Simulation summary

With PBE, we obtain for TiVGe4 [F222] a lattice constant a of 4.984 Å, a lattice constant b of 8.554 Å, a lattice constant c of 8.724 Å, a density of 6.954 g/cm³, a mean distance to the nearest neighbour of 2.608 Å and a shortest distance from Ti to its first shell of neighbours of 2.606 Å.
With PBEsol, we obtain for ZnIn [C2/m] a volume of 20 Å³/atom.
With PET-MAD-S 1.6 (machine-learned potential), we obtain for GaAl2AsSb2 [P3m1] (-1% (11-20) biaxial strain) an energy relative to the unstrained cell of 2.036 meV/atom and a mean in-plane stress, positive in tension of -1.198 GPa.
With PBEsol, we obtain for ordered Zn0.5Cd0.5O [P4/mmm] a density of 7.505 g/cm³, a mean distance to the nearest neighbour of 2.259 Å, a lattice constant a of 3.205 Å, a lattice constant c of 4.518 Å and a mean distance from the Zn site to its 6 nearest neighbours of 2.264 Å.
Calculations on CdCl2 [Pnnm] with r2SCAN yield a formation energy of -1.3 eV/atom. In experiments on CdCl2 (C19, R-3m), the formation enthalpy is -391.5 kJ/mol (298.15 K).
With r2SCAN, we obtain for InGaAlSb3 [Cc] a volume of 31 Å³/atom.
With PET-OMat-S (machine-learned potential), we obtain for GeHf2O6 [C222] (+1% (100) biaxial strain) a volume of 22 Å³/atom.
With Stillinger-Weber (force field), we obtain for ordered CdS0.25Se0.25Te0.5 [P3m1] (+1.5% (0001) biaxial strain) a volume of 31 Å³/atom.
With LDA, we obtain for In2GaPAs2 [Immm] (at 2 GPa) a volume of 20 Å³/atom.
With HSE06, we obtain for In4Al2As5Sb [Cm] (-2% (100) biaxial strain) a theoretical band gap of 1.0 eV.
With r2SCAN+SOC, we obtain for L12 PdCu3 [Pm-3m] a volume of 12 Å³/atom. Experiment gives PdCu3 (Pm-3m) a volume of 12.56 Å³/atom (diffraction).
Calculations on ordered Rb0.5Li0.5Se [P63/mmc] with PET-OMat-S (machine-learned potential) yield a volume of 30 Å³/atom.
With PBEsol, we obtain for InAlZnO4 [R3m] an electron effective mass of 0.25 m_e.
With r2SCAN+rVV10, we obtain for ordered LiTa0.5Nb0.5O3 [C2] a volume of 12 Å³/atom.
With WC, we obtain for zinc tin diarsenide (ZnSnAs2) [R3m] a theoretical band gap of 0.0 eV. When ZnSnAs2 (I-42d) is measured, the band gap is 0.75 eV.
Calculations on zincblende gallium mononitride (+1% (110) biaxial strain) with PBE yield an electron effective mass of 0.15 m_e. Experiment gives unstrained GaN (zincblende, F-43m) an electron mass of 0.15 m_e (band edge).